Simulation summary

HSE run on tetragonal Ni1 Rh2 V1 (space group P4/mmm, #123) finished: elastic constant C13 = 209.9 GPa, elastic constant C33 = 397.7 GPa, elastic constant C44 = 136.1 GPa, Poisson's ratio (Hill average) = 0.310, longitudinal speed of sound in a polycrystal = 6.392 km/s, transverse speed of sound in a polycrystal = 3.356 km/s
GGA-PBEsol run on post-perovskite MgGeO3 (space group Cmcm), +2.25% uniaxial strain along [010], other dimensions held finished: static permittivity = 25.6; vs expt.: unstrained MgGeO3 (Pbca): static permittivity 6.8 (polycrystal, microwave dielectric measurement)